| crystal | symmetry | system | functional | remark | result | measured |
|---|---|---|---|---|---|---|
| Sc$_2$Cr$_3$Co$_9$As$_7$ | P$\bar{6}$ | - | PBE | - | maximum local spin moment 1.870 Bohr magnetons | - |
| Cd5SeTe4 | I4/mmm | - | PBE | - | ΔH$_f$ -0.32 eV/atom | - |
| K$_3$TaO$_8$ | I$\bar{4}$2m | - | r2SCAN | without LO-TO splitting | highest optical phonon frequency at Γ 902 cm^-1 | highest zone-centre phonon 833 cm⁻¹ (powder, room-temperature Raman) |
| MnZnPd$_2$ | Pmmm | - | PBE | - | atomic volume 14.7 Å³ per atom | - |
| Ga$_2$Al$_3$N$_2$As$_3$ | Cm | - | PBEsol | - | atomic volume 17.2 Å³ per atom | - |
| Ba1 Hf2 O6 Sr1 | No. 225 | - | PBE | - | energy relative to the P4/mmm ordering with 33% unlike pairs 3.521 meV per atom | - |
| CrPSe$_4$ | - | isolated sheet | HSE06 | - | computed VBM–CBM gap 1.15 eV | - |
| SrHg$_2$ | P6/mmm | - | PBEsol+D3(BJ) | doubtful | average v$_F$ 4.853 10⁵ m/s | - |
| HgZn$_2$PAs | P4mm | - | PBE+D3(BJ) | doubtful | unit-cell parameter a 3.959 Å; lattice constant c 6.648 Å | - |
| Hf4ZrC4O | R3m | +0.8% uniaxial strain along [1-100] | PBE | - | mean strain normal to the load axis -0.167 % | - |
| Cs$_2$CdSeSO$_6$ | R3m | at p = 3 GPa | r2SCAN | - | m$_e$* 0.69 mₑ | - |
| W$_2$IrNi | Pmm2 | - | PBE | - | atomic volume 14.4 Å³ per atom | - |
| IrCo | R$\bar{3}$m | - | PBEsol | - | density of electronic states g(E) within roughly 0.2 eV on either side of the Fermi level 1.371 states/eV per atom; average v$_F$ 4.056 10⁵ m/s; spin polarization near the Fermi level -6.46 %; maximum local spin moment 1.285 Bohr magnetons; polarization-averaged intraband plasma energy 7.888 eV; basal-plane Drude plasma energy ħω_p 8.074 eV | - |
| Ba2PbSnO6 | P4/mmm | -1% uniaxial strain along [110] | r2SCAN+D3(BJ) | doubtful: the average over energy may be far from the value at the Fermi level itself, and can even change the other way | density of electronic states g(E) within roughly 0.2 eV on either side of the Fermi level 0.180 states/eV per atom | - |
| MnFe$_2$Ni$_9$ | P$\bar{3}$m1 | - | WC | - | density of electronic states g(E) within roughly 0.4 eV on either side of the Fermi level 0.835 states/eV per atom; spin polarization near the Fermi level -32.55 %; maximum local spin moment 3.091 Bohr magnetons | - |
| Pb2ZrNbO6 | Fm-3m | - | PBE | - | ΔH$_f$ -2.23 eV/atom | - |